Computed values

* G-phase Al12Mn: DFT (r2SCAN) volume per atom 15.9 Å³/atom
* L12 CoNi3: DFT (r2SCAN) site magnetic moment (max.) 2.08 Bohr magnetons, volume magnetization μ_0M 1.14 T, modulus of the electron spin polarization P(E_F) 80 %, ferromagnetic stabilization energy relative to the lowest competing magnetic order 70 meV per magnetic atom; vs expt.: CoNi3 (alloy, Fm-3m): ordered moment 1.9 μB (for Co, neutron diffuse scattering), saturation moment per atom 0.9625 μB (magnetic induction)